Ni2Cu3 (space group I4/mmm), (110) surface, 7.0 Å film by PBEsol → surface energy σ 2.2 J/m2
Ge6PbSi (space group No. 38) by SevenNet-0 (machine-learned potential) → formation energy per atom 0.1 eV/atom
β-NOTa by PBE → a-axis lattice constant 4.998 Å, cell length b 5.057 Å, unit-cell parameter c 5.217 Å, theoretical density 10.78 g/cm³, average nearest-neighbour interatomic distance 2.031 Å, conventional-cell β 99.67 degrees; vs measured: a = 4.967, b = 5.035, c = 5.183 Å (baddeleyite (monoclinic), 300 K, powder XRD, on the paper's own axes)
CSi4 (010) (space group No. 12), 3.5 Å film by PBEsol → electron work function 4.6 eV
zinc-blende cadmium telluride by PBEsol+D3(BJ) → incompressibility 46 GPa; vs measured: bulk modulus = 42.4 GPa (zincblende)
C2GeSi3 (100) (space group No. 119), 6.5 Å film by r²SCAN → surface energy σ 1.4 J/m2
Al2Ti, thin film exposing the (010) face, about 12 Å thick by PBEsol → electron work function 4.3 eV
baddeleyite (zirconium dioxide), (010) face, 5.2 Å film by PBE → IP 3.8 eV